First-principles data

monoclinic SnHfS₄ (C2/m) / rev-vdW-DF2 / cell volume per atom: 23 Å³/atom
orthorhombic Ag₄Si₂TeSSe₄ (Pmc2₁), 2 + 2 superlattice / HSE06 / cell volume per atom: 25 Å³/atom
AlB2-type TiB₂ / r²SCAN / cell volume per atom: 9 Å³/atom; vs experimental value: volume 8.59 Å³/atom (diffraction)
Gd2B3C2 (Cmmm) / SevenNet-0 (machine-learned potential) / cell volume per atom: 12 Å³/atom
orthorhombic MgGeSbAs (I2₁2₁2₁), 1 + 1 superlattice / HSE06 / cell volume per atom: 28 Å³/atom
monoclinic GaZn₂Rh (P2₁/m) / PBEsol / cell volume per atom: 14 Å³/atom
NaLiSc2S4 (P3m1), 1 + 1 superlattice / MACE-MPA-0 (machine-learned potential) / cell volume per atom: 20 Å³/atom
hexagonal CdZnFr₂As₂ (P6̄m2), 1 + 1 superlattice / HSE12s / cell volume per atom: 35 Å³/atom
monoclinic Ru₂ZrHfN₄ (P2/m) / PET-MAD-S 1.6 (machine-learned potential) / cell volume per atom: 11 Å³/atom
cubic Pd₂AlCd (Fm3̄m) / PBEsol / cell volume per atom: 15 Å³/atom
orthorhombic SnZrGe₂O₈ (Cmmm), 2 + 2 superlattice / r²SCAN / cell volume per atom: 11 Å³/atom
orthorhombic Pd₂NbTa (Pmma), 1 + 1 superlattice / r²SCAN / cell volume per atom: 16 Å³/atom
monoclinic TaMgCaN₃ (C2) / PET-MAD-S 1.6 (machine-learned potential) / cell volume per atom: 14 Å³/atom
tetragonal SnZrSi₂O₈ (I4̄), 1 + 1 superlattice / MACE-MPA-0+D3(BJ) (machine-learned potential) / cell volume per atom: 10 Å³/atom
monoclinic Ru₄HgCdP₂ (C2/m), 2 + 2 superlattice / PBEsol / cell volume per atom: 15 Å³/atom
tetragonal Al₃CuAg₂W₂ (P4mm) / r²SCAN / cell volume per atom: 15 Å³/atom
orthorhombic Zn₂Ir₂VTiMg₂ (Pmn2₁), 2 + 2 superlattice / LDA / cell volume per atom: 14 Å³/atom
trigonal Ga₂CuNi₃TiHf (P3m1), 2 + 2 superlattice / PBEsol / cell volume per atom: 14 Å³/atom
orthorhombic AlAg₂Sr (Cmcm) / PET-OMat-S (machine-learned potential) / cell volume per atom: 24 Å³/atom
ZrO2 (P42/nmc) / r²SCAN / cell volume per atom: 11 Å³/atom; vs experimental value: volume 11.13 Å³/atom (diffraction)
InGaAs2 (P3m1), 2 + 2 superlattice / MACE-MPA-0+D3(BJ) (machine-learned potential) / cell volume per atom: 26 Å³/atom
BaCaZrPbO6 (C2/m), 2 + 2 superlattice / PBEsol / cell volume per atom: 14 Å³/atom
tetragonal RhCo₂Ti (P4/mmm) / r²SCAN / cell volume per atom: 12 Å³/atom
VMoNi4 (Pmmm), 1 + 1 superlattice / PET-OMat-S (machine-learned potential) / cell volume per atom: 12 Å³/atom
tetragonal U₂AsPS₂ (P4/nmm), 1 + 1 superlattice / r²SCAN / cell volume per atom: 21 Å³/atom
orthorhombic Pt₂YbAs₂ (Fmmm) / PBEsol / cell volume per atom: 19 Å³/atom
tetragonal ZnAuPt₂ (P4/mmm) / PET-MAD-S 1.6 (machine-learned potential) / cell volume per atom: 15 Å³/atom
PdAg2Au2 (Pmmn), 2 + 2 superlattice / PET-OMAD-S (machine-learned potential) / cell volume per atom: 16 Å³/atom
tetragonal Co₄Mn₂SiGe (P4/nmm), 2 + 2 superlattice / LDA / cell volume per atom: 11 Å³/atom
cubic Mo₃Ta (Fm3̄m) / HSE06 / cell volume per atom: 16 Å³/atom
cubic InCu₄Y (F4̄3m) / PET-OMat-S (machine-learned potential) / cell volume per atom: 16 Å³/atom
hcp Lu / SevenNet-0 (machine-learned potential) / cell volume per atom: 30 Å³/atom; vs experimental value: volume 29.69 Å³/atom (diffraction)